formula & space group & system & theory & calculated energy gap [eV] & lab value \\
\hline
scheelite-type CaMoO4 & I41/a & +2% uniaxial strain along [001] & HSE06 hybrid DFT & 4.90 & unstrained CaMoO4 (tetragonal scheelite, I41/a): band gap 3.79 eV (powder, UV-vis diffuse reflectance) \\
CaCd2As2 (calcium cadmium arsenide) & P-3m1 & - & HSE06 hybrid DFT & 1.11 & - \\
In4NSb3 & Pmm2 & - & r2SCAN meta-GGA & 0.00 & - \\
NbMoS3Se & P3m1 & - & HSE06+D3(BJ) & 0.00 & - \\